Calculated properties

When h-HoMnO3 is calculated with DFT (PBEsol), the bulk modulus is 171 GPa.
When face-centered cubic Al is calculated with LAK, the bulk modulus is 97 GPa. In experiments on Al (Fm-3m), the bulk modulus is 70 GPa.
We ran PBE+D3 on cubic perovskite KMnF3 (Pm-3m) and found that its bulk modulus is 62 GPa. When KMnF3 (Pm-3m) is measured, the bulk modulus is 64.89 GPa (perovskite, single crystal, 298 K, adiabatic, ultrasonic pulse).
When cubic RbCaF3 (structure from r2SCAN relaxation) is calculated with AFQMC, under hydrostatic pressure (remark: in a supercell of 5 atoms, carried to the infinite crystal by the RPA), the bulk modulus is 54 GPa. When it is measured, the bulk modulus is 50.33 GPa (cubic perovskite, 298 K, adiabatic, from single-crystal elastic constants, ultrasonic pulse).
When sperrylite (PtAs2) is calculated with BEEF-vdW, the bulk modulus is 120 GPa. In the lab, it shows a bulk modulus of 224 GPa (cubic pyrite, powder, synchrotron X-ray diffraction in diamond anvil cell).
We ran B3LYP on åkermanite (Ca2MgSi2O7) and found that its bulk modulus is 90 GPa. Measurements on Ca2MgSi2O7 (P-421m) find a bulk modulus of 93.5 GPa (powder, synchrotron X-ray diffraction).
We ran PET-OMAD, Reuss's bound at 300 K, on a structure that the potential relaxed and DFT didn't on hcp Hf (P63/mmc, no. 194) and found that its bulk modulus is 93 GPa. In experiments on it, the bulk modulus is 109 GPa (hcp).
When LiYF4 (I41/a) is calculated with r2SCAN+rVV10, the bulk modulus is 91 GPa. Experimentally, it has a bulk modulus of 81 GPa (Voigt average of ultrasonic elastic constants).
When cubic Laves phase LaAl2 (Fd-3m, no. 227) is calculated with r2SCAN0, the bulk modulus is 72 GPa. When LaAl2 (Fd-3m) is measured, the bulk modulus is 69 GPa.
When fluorite-type SrCl2 (Fm-3m, no. 225) is calculated with r2SCANh, the bulk modulus is 38 GPa. When it is measured, the bulk modulus is 33.5 GPa (fluorite, single crystal, 300 K, adiabatic, Hill average from single-crystal elastic constants, ultrasonic pulse).
We ran LAK, under hydrostatic pressure on MnWO4 (P2/c) and found that its bulk modulus is 135 GPa. When it is measured, the bulk modulus is 131 GPa (single crystal, high-pressure single-crystal diffraction of Macavei and Schulz).
We ran BEEF-vdW on half-Heusler TiCoSb and found that its bulk modulus is 137 GPa.
When Li2O (Fm-3m) is calculated with BEEF-vdW, the bulk modulus is 82 GPa. In the lab, Li2O (Fm-3m) shows a bulk modulus of 82 GPa (300 K, from elastic constants by inelastic neutron scattering).
We ran r2SCAN+D3 on NaI (Fm-3m) and found that its bulk modulus is 19 GPa. As measured, NaI (Fm-3m) has a bulk modulus of 14.5 GPa.
We ran vdW-DF2 on C15 ZrCr2 and found that its bulk modulus is 165 GPa. As measured, it has a bulk modulus of 162 GPa (C15).
When magnesite (MgCO3) (R-3c, no. 167) is calculated with HSE06+D3, Reuss's bound, as under hydrostatic pressure, the bulk modulus is 115 GPa. In the lab, MgCO3 (R-3c) shows a bulk modulus of 113.8 GPa (calcite-type rhombohedral, acoustic measurement).
When skutterudite IrAs3 is calculated with PET-MAD, Reuss's bound at 300 K, on a structure that the potential relaxed and DFT didn't, the bulk modulus is 119 GPa. In experiments on it, the bulk modulus is 150 GPa (skutterudite).
When CeRhAs (Pnma, no. 62) is calculated with DFT (r2SCAN), the bulk modulus is 110 GPa. In the lab, it shows a bulk modulus of 70 GPa (250 K, synchrotron powder XRD in a diamond anvil cell to 2.5 GPa).
We ran PBE+D3 on Ti2CS (P63/mmc) and found that its bulk modulus is 195 GPa. Experimentally, it has a bulk modulus of 145 GPa (sound velocities).
When 312 MAX phase Ti3GeC2 is calculated with HSE06+D3, the bulk modulus is 216 GPa. Experiment gives it a bulk modulus of 197 GPa (powder, diamond-anvil X-ray diffraction).
We ran rev-vdW-DF2 on Ca2CuO3 (Immm, no. 71) and found that its bulk modulus is 119 GPa.
When rhombohedral Bi2Te3 is calculated with DFT (PBEsol), the bulk modulus is 34 GPa. As measured, Bi2Te3 (R-3m) has a bulk modulus of 37.4 GPa (at room temperature).
When FeSi-type CoSi is calculated with DFT (r2SCAN), the bulk modulus is 247 GPa. In experiments on CoSi (P213), the bulk modulus is 207 GPa.
We ran BEEF-vdW on B2 TmCd and found that its bulk modulus is 59 GPa.
We ran PET-MAD, Reuss's bound at 300 K, on a structure that the potential relaxed and DFT didn't on diopside (CaMgSi2O6) (C2/c) and found that its bulk modulus is 99 GPa. Experimentally, CaMgSi2O6 (C2/c) has a bulk modulus of 109 GPa (diopside, isothermal, P-V-T X-ray diffraction).
We ran B3LYP on AlTi4N3 MAX phase and found that its bulk modulus is 208 GPa. Measurements on it find a bulk modulus of 216 GPa (powder, synchrotron X-ray diffraction in a diamond anvil cell to 55 GPa).
When helvine (Be3Mn4Si3O12S) is calculated with HSEsol, the bulk modulus is 127 GPa. As measured, Be3Mn4Si3O12S (P-43n) has a bulk modulus of 111 GPa (helvite, single crystal, single-crystal compression).
When Eu3Fe5O12 (Ia-3d, no. 230) is calculated with r2SCANh, the bulk modulus is 162 GPa. In the lab, it shows a bulk modulus of 155 GPa (garnet, single crystal, 298 K, from single-crystal stiffnesses).
We ran r2SCAN+D4, Reuss's bound, as under hydrostatic pressure on calcite-type CoCO3 and found that its bulk modulus is 133 GPa. Experimentally, it has a bulk modulus of 125 GPa (calcite structure, powder, 300 K, high-pressure energy-dispersive XRD).
We ran BLYP on Mg7Si4O14(OH)2 (C2) and found that its bulk modulus is 122 GPa. In experiments on Mg1.75SiH0.5O4 (alloy, wadsleyite, Imma), the bulk modulus is 153 GPa (single crystal, hydrous; K0' fixed at 4, single-crystal X-ray diffraction).
We ran r2SCAN+D3 on titanite-type CaSi2O5 (C2/c) and found that its bulk modulus is 185 GPa. When it is measured, the bulk modulus is 178.2 GPa (titanite A2/a, isothermal, A2/a phase stable above about 0.2 GPa, K' fixed at 4, high-pressure X-ray diffraction).
We ran DFT (PBEsol) on α-MoSi2 and found that its bulk modulus is 221 GPa. As measured, it has a bulk modulus of 191.8 GPa (tetragonal, sample density 5.991 g/cm3, about 96% dense).